DFT results

Q: What does r2SCAN meta-GGA give for Ga6PAs5 (P3m1)?
A: The volume is 22.3 Å³ per atom.

Task: estimate the PET-OMat-S (machine-learned potential) result for ordered Sn0.5Ge0.5 (No. 25).
Answer: volume 30.1 Å³ per atom

Task: estimate the r2SCAN meta-GGA result for HfSi2GeO8 (No. 35).
Answer: volume 9.3 Å³ per atom

In experiments on unstrained ZnSe (F-43m), the volume is 22.55 Å³/atom (diffraction).
Q: What does Stillinger-Weber (force field) give for zinc-blende ZnSe (F-43m) (-1.5% uniaxial strain along [111])?
A: The volume is 22.6 Å³ per atom.

When CaRuO3 (Pnma) is measured, the volume is 11.29 Å³/atom (diffraction).
Q: What does PET-OMAD-S (machine-learned potential) give for post-perovskite CaRuO3?
A: The volume is 10.9 Å³ per atom.

Task: estimate the r2SCAN meta-GGA result for Li2PtO3 (No. 12) (pressure: 10 GPa).
Answer: volume 8.6 Å³ per atom

Q: What does r2SCAN meta-GGA give for Mn2FeCoAl8 (I4/mmm) (remark: doubtful)?
A: The volume is 13.3 Å³ per atom.

Task: estimate the DFT-LDA result for MgHfO3 (No. 161).
Answer: volume 11.0 Å³ per atom

Task: estimate the SevenNet-0 (machine-learned potential) result for ZnMoN2 (No. 194) (+0.5% equibiaxial strain in (0001)).
Answer: volume 9.7 Å³ per atom

Task: estimate the HSE06 hybrid DFT result for HfZrGe (No. 129).
Answer: volume 19.7 Å³ per atom

Q: What does r2SCAN meta-GGA give for Pb4SSe2Te (P4/mmm) (+0.5% biaxial strain in the (001) plane)?
A: The volume is 30.5 Å³ per atom.

Task: estimate the GAM result for YCu3AgZn2 (No. 42).
Answer: volume 16.8 Å³ per atom

Q: What does DFT-LDA give for LiAgO (No. 216)?
A: The volume is 11.9 Å³ per atom.

Task: estimate the DFT-LDA result for CaSc2SnO6 (No. 146).
Answer: volume 11.9 Å³ per atom

Task: estimate the HSE06+D3 result for Al2S2ClBr (Cm) (+1.2% biaxial strain in the (010) plane).
Answer: volume 27.2 Å³ per atom

Q: What does HSE06 hybrid DFT give for ScHgGaAl (Pmmm)?
A: The volume is 18.5 Å³ per atom.

Task: estimate the DFT-LDA result for Be3Cu5S6Se2 (P3m1).
Answer: volume 16.1 Å³ per atom

Task: estimate the DFT (PBEsol) result for KBiSTe (R3m).
Answer: volume 31.0 Å³ per atom

Task: estimate the vdW-DF-C09 result for SrPbSe2 (P4/mmm).
Answer: volume 29.4 Å³ per atom

Q: What does HSE06 hybrid DFT give for AuAsTe4 (No. 12) (under uniaxial strain of +1.5% in the [100] direction)?
A: The volume is 26.5 Å³ per atom.

Task: estimate the HISS result for BaTi2As2O (No. 123).
Answer: volume 19.7 Å³ per atom

Q: What does HSE06 hybrid DFT give for WC-type RuB (-2% equibiaxial strain in (10-10))?
A: The volume is 9.6 Å³ per atom.

Q: What does r2SCAN meta-GGA give for Nb3Pd (No. 65)?
A: The volume is 17.1 Å³ per atom.

Task: estimate the vdW-DF-cx result for GaSeF (No. 160) (pressure: 6 GPa).
Answer: volume 18.6 Å³ per atom

Q: What does r2SCAN meta-GGA give for NiGaAs (F-43m)?
A: The volume is 15.3 Å³ per atom.

Q: What does DFT (PBEsol) give for Na2ScBO4 (I-4)?
A: The volume is 11.8 Å³ per atom.

Q: What does LDA+SOC give for In4Sb3Bi (No. 215) (+4.5% equibiaxial strain in (001))?
A: The volume is 35.5 Å³ per atom.

Measurements on Ba3P2O8 (R-3m) find a volume of 14.64 Å³/atom (diffraction).
Task: estimate the SevenNet-l3i5+D3(BJ) (machine-learned potential) result for Ba3P2O8 (R-3m).
Answer: volume 14.9 Å³ per atom

Task: estimate the HSE12s result for TaVGa (No. 74) (+1% equibiaxial strain in (100)).
Answer: volume 15.2 Å³ per atom

Task: estimate the PET-OMat-S (machine-learned potential) result for Cu3BiSe4 (No. 215).
Answer: volume 23.9 Å³ per atom

Q: What does MS0 give for LuFCl2 (No. 15)?
A: The volume is 19.4 Å³ per atom.

Q: What does AM05 give for Lu2NS (R3m)?
A: The volume is 16.0 Å³ per atom.